According to r²SCAN+rVV10, tetragonal Th3Sn2S3 [I4/mmm, #139] has an average volume per atom of 24.2 Å^3/atom.
According to r2SCAN, tetragonal Pd12P2H5 [P4mm, #99] has an average volume per atom of 11.7 Å^3/atom.
According to HSEsol, orthorhombic AuSi2As2P [Cmc21, #36] has an average volume per atom of 20.4 Å^3/atom.
At the HSE06 level, orthorhombic CsYb2I5 [Cmcm, #63] shows an average volume per atom of 46.7 Å^3/atom.
At the r2SCAN level, hexagonal TaBeAl [P63/mmc, #194] shows an average volume per atom of 13.7 Å^3/atom.
At the r2SCAN level, AlSi4C4N [P3m1] shows an average volume per atom of 10.4 Å^3/atom.
According to r²SCAN+rVV10, pyrite-type ZnSe2 has an average volume per atom of 20.6 Å^3/atom.
According to r2SCAN, trigonal BaMg2Sb2 [P-3m1, #164] has an average volume per atom of 32.5 Å^3/atom. Measurements on BaMg2Sb2 (P-3m1) find a volume of 31.92 Å³/atom (diffraction).
At the r²SCAN+rVV10 level, Ag2MgSiSe4 [I-42m] shows an average volume per atom of 24.8 Å^3/atom.
According to r2SCAN, DyNi4In [F-43m] has an average volume per atom of 14.1 Å^3/atom.
According to r2SCAN, delta′-Ti2N has an average volume per atom of 12.6 Å^3/atom. As measured, it has a volume of 12.58 Å³/atom (diffraction).
At the r²SCAN+rVV10 level, TaO2 [C2/m] shows an average volume per atom of 13.4 Å^3/atom. In experiments on TaO2 (I41/a), the volume is 11.31 Å³/atom (diffraction).
According to r²SCAN+rVV10, NaCaHgBi [F-43m] has an average volume per atom of 27.4 Å^3/atom.
According to r2SCAN, tetragonal ScSbO4 [P-421m, #113] has an average volume per atom of 11.8 Å^3/atom.
According to r²SCAN+rVV10, Sc3TiRh4AsTe3 [Pm] has an average volume per atom of 17.9 Å^3/atom.
According to r2SCAN, ScTi4N5 [R-3m] has an average volume per atom of 9.8 Å^3/atom.
At the r2SCAN level, orthorhombic NaCuO [Cmme, #67] shows an average volume per atom of 13.5 Å^3/atom. When NaCuO (I4/m) is measured, the volume is 15.31 Å³/atom (diffraction).
According to r2SCAN, Cs2CaCdF6 [Fm-3m] has an average volume per atom of 18.2 Å^3/atom.
At the r²SCAN+rVV10 level, rhombohedral CaCo2GeO6 [R-3, #148] shows an average volume per atom of 11.3 Å^3/atom.
According to r2SCAN, tetragonal W2CuAl5 [P-4m2, #115] has an average volume per atom of 14.4 Å^3/atom.
According to r²SCAN+rVV10, monoclinic Ta4As3 [C2/m, #12] has an average volume per atom of 19.3 Å^3/atom.
According to HSE06, rhombohedral Zr3N4 [R-3m, #166] has an average volume per atom of 13.7 Å^3/atom. Experimentally, Zr3N4 (I-43d) has a volume of 10.94 Å³/atom (diffraction).
According to r²SCAN+rVV10, rhombohedral Tl2RhIrS4 [R-3m, #166] has an average volume per atom of 20.1 Å^3/atom.
According to r2SCAN, Pb4TiGe3O12 [R-3m] has an average volume per atom of 11.5 Å^3/atom.